1. Y6Al2C (space group Fm-3m, no. 225), (111)-oriented surface, 11.1 Å film: DFT (PBEsol) density of states within about 0.2 eV of the Fermi level 0.740 states/eV per atom
2. FeIrB (space group Fdd2, no. 43): DFT (PBEsol) lowest optical phonon at the zone centre (negative if imaginary) 77.02 cm⁻¹
3. ZnW2Cu12 (space group C2/m, no. 12): HSE06 hybrid DFT (remark: doubtful: it includes the strain energy of another functional's geometry) energy of mixing from WCu4 and ZnCu4 in the R-3m structure 7.692 meV/atom
4. lithium hydroxide (space group Ama2, no. 40): DFT (PBEsol) volume 7.6 Å³ per atom [observed: LiOH (P4/nmm): volume 9.08 Å³/atom (diffraction)]
5. CsNaSb (space group I4/mmm, no. 139), arsenic atom occupying an antimony lattice site, 1 in 10: PET-MAD-S 1.6 (machine-learned potential) substitution energy 0.20 eV
6. FeCoP4 (space group P2/m), B substituting for P (next to 2 Co, 1 Fe and 1 P), 1 in 16: r2SCAN meta-GGA lattice constant a 4.900 Å, lattice constant b 2.717 Å, lattice constant c 5.590 Å, mean distance from the doped site to its 4 nearest neighbours 2.182 Å, change in volume per atom -3.219 %
7. TaMoSiC3 (space group P3m1): TM density of states within about 0.4 eV of the Fermi level 0.474 states/eV per atom
8. MgCd6ZnSe8 (space group I-4m2), S substituting for Se (next to 3 Cd and 1 Mg), 1 in 16: HSE06 hybrid DFT (remark: doubtful) substitution energy -0.10 eV